Within r2SCAN0, chalcopyrite InCuSe2 is found to have a bulk modulus of 62 GPa. Experimentally, it has a bulk modulus of 53.6 GPa (chalcopyrite).
Within BEEF-vdW, AgYbGe (space group P-62m, No. 189) is found to have a bulk modulus of 59 GPa.
Within optB86b-vdW, Reuss's bound, as under hydrostatic pressure, Fe2As (space group P4/nmm, No. 129) is found to have a bulk modulus of 149 GPa. Experimentally, it has a bulk modulus of 168.6 GPa (high-pressure synchrotron X-ray diffraction).
LiN3 (space group C2/m, No. 12) was studied in RPBE, Reuss's bound, as under hydrostatic pressure, where its bulk modulus equals 26 GPa. Measurements on LiN3 (C2/m) find a bulk modulus of 19.1 GPa (equation of state).
1T-TiSe2 (space group P-3m1) was studied in revTPSS, Reuss's bound, as under hydrostatic pressure, where its bulk modulus equals 19 GPa.
Within HSE06+D3, pyrochlore Ti2Y2O7 is found to have a bulk modulus of 216 GPa. When it is measured, the bulk modulus is 204 GPa (high-pressure X-ray diffraction).
Within BLYP, Mo is found to have a bulk modulus of 236 GPa. As measured, it has a bulk modulus of 261.2 GPa (bcc, polycrystal, 298 K).
Within PBEsol, Reuss's bound at 300 K, on the crystal relaxed again in that, cubic Laves phase Mo2Zr is found to have a bulk modulus of 199 GPa. As measured, Mo2Zr (Fd-3m) has a bulk modulus of 200.4 GPa (longitudinal and transverse sound velocities).
MgNaF3 (space group Pnma, No. 62) was studied in r2SCAN+D4, where its bulk modulus equals 79 GPa. When it is measured, the bulk modulus is 75.7 GPa (orthorhombic perovskite, single crystal, 298 K, adiabatic).
body-centered cubic V was studied in PET-OMat, Reuss's bound at 300 K, on a structure that the potential relaxed and DFT didn't, where its bulk modulus equals 163 GPa. In the lab, V (Im-3m) shows a bulk modulus of 155.57 GPa (cubic, 298 K).
pyrite FeS2 (space group Pa-3, No. 205) was studied in DFT (PBE), where its bulk modulus equals 157 GPa. Measurements on it find a bulk modulus of 147.4 GPa (pyrite).
Within revPBE+D3, orthorhombic OsB2 (space group Pmmn) is found to have a bulk modulus of 334 GPa. Experimentally, it has a bulk modulus of 365 GPa.
Within r2SCAN+U, under hydrostatic pressure, siderite (FeCO3) is found to have a bulk modulus of 119 GPa. When it is measured, the bulk modulus is 123.7 GPa (siderite, isotropic polycrystal average).
Within r2SCAN+D3, LiF (space group Fm-3m) is found to have a bulk modulus of 82 GPa. Experiment gives it a bulk modulus of 65 GPa (isothermal, static compression).
Be12Ti (space group I4/mmm, No. 139) was studied in PET-MAD, Reuss's bound at 300 K, on a structure that the potential relaxed and DFT didn't, where its bulk modulus equals 107 GPa. Measurements on Be12Ti (I4/mmm) find a bulk modulus of 123 GPa.
Within RPA, α-AlTi3C2 (at the r²SCAN equilibrium geometry) is found to have a bulk modulus of 162 GPa. Experimentally, it has a bulk modulus of 165 GPa (sound velocities).